Computed values

With HSEsol, we obtain for Ba2 Ir1 Se6 Ta1 (#164) a calculated band-gap energy of 1.0 eV.
With r2SCANh, we obtain for chalcopyrite magnesium germanium phosphide a calculated band-gap energy of 2.2 eV. In the lab, MgGeP2 (sphalerite, F-43m) shows a band gap of 2.0 eV.
With hybrid DFT (HSE06), we obtain for Rb2PtSe5 (P21/m) a calculated band-gap energy of 1.2 eV.
With DFT (PBE), we obtain for NaWMoO6 (F-43m) a calculated band-gap energy of 0.0 eV.
Calculations on Bi1 Cd2 I7 (#5) with r2SCAN+rVV10 yield a calculated band-gap energy of 3.1 eV.
Calculations on Li1 Na1 O5 Si2 (#7) with DFT (r2SCAN) yield a calculated band-gap energy of 5.6 eV.
Calculations on ClO2F (chloryl fluoride) (#1) with hybrid DFT (HSE06) yield a calculated band-gap energy of 5.4 eV.
With r2SCAN+rVV10, we obtain for Cl8 Re1 Tc1 (#3) a calculated band-gap energy of 1.1 eV.
Calculations on MgSnN2 (magnesium tin nitride) (#31) with r2SCANh yield a calculated band-gap energy of 1.2 eV. Experimentally, MgSnN2 (alloy, Fm-3m) has a band gap of 2.3 eV.
With hybrid DFT (HSE06), we obtain for B1 C1 Cl1 Sr1 (#64) a calculated band-gap energy of 1.3 eV.
With hybrid DFT (HSE06), we obtain for Pb1 Sr2 (#62) a calculated band-gap energy of 0.3 eV.
With r2SCAN+rVV10, we obtain for Ba2 Br6 Ra1 (#71) a calculated band-gap energy of 5.0 eV.